Crystal, Space group, Case, Method, Remark, Result, experiment
monoclinic CoSb2, P21/c, -, LDA, -, average DOS within approximately ±0.4 eV of the Fermi level 0.273 states/eV per atom, -
Sn2SO3, R-3m, "neutral Sn interstitial, 24-atom cell", HSE06@PBE, -, computed largest Eg near the Fermi energy 1.291 eV; computed E_gap (HOMO-LUMO) 1.291 eV, -
GeSb₂STe₃, -, sheet, LDA, doubtful, EA 4.32 eV, -
AlFe₃, Fm-3m, "Cd atom occupying an Al lattice site, substitution level 1/8", MACE-MPA-0 (machine-learned potential), -, substitution energy 2.28 eV, -
rock salt ZnO, Fm-3m, -, r²SCAN, -, atomic volume 9.8 Å³/atom, "ZnO (P63mc): volume 11.90 Å³/atom (293 K, diffraction)"
Ga3Al2PAs4, Cm, -, GW (G0W0@PBE), -, computed band gap 1.83 eV, -
La2Sb, I4/mmm, "(100) surface, 7.0 Å film", PBE, -, surface energy per unit area 0.79 J m-2, -
WGeSi, Cm, -, LDA, -, average DOS within approximately ±0.2 eV of the Fermi level 0.158 states/eV per atom, -
rock salt CaS, Fm-3m, -, PET-OMAD-S (machine-learned potential), -, atomic volume 22.3 Å³/atom, volume 23.03 Å³/atom (diffraction)
Mo₂ZrHfC₄, C2/m, -, PET-MAD-S 1.6 (machine-learned potential), -, Hill shear modulus 151.8 GPa; modulus of elasticity (Hill average) 380.4 GPa, -
WInO₃, Pm-3m, -, PBEsol, doubtful, average DOS within approximately ±0.4 eV of the Fermi level 0.248 states/eV per atom, -
alpha-quartz-type CO₂, -, "(0001) slab, 4.6-Å-thick slab", PBE, doubtful: it includes the strain energy of another functional's geometry, surface energy per unit area -1.17 J m-2, -
GeSe, -, sheet, LDA, -, computed band gap 0.82 eV, -
MoSTe, Cm, "sheet, 1L", PBE, doubtful, EA 3.52 eV, -
AlAs, -, -, HSE06, -, computed Eg (direct) 2.617 eV, "smallest direct gap 2.95 eV (zincblende, 300 K)"
ZnCuAgPt, -, "(110) film, film thickness ~9 Å, plane indexed on the ordered lattice", r²SCAN, -, average DOS within approximately ±0.2 eV of the Fermi level 0.338 states/eV per atom, -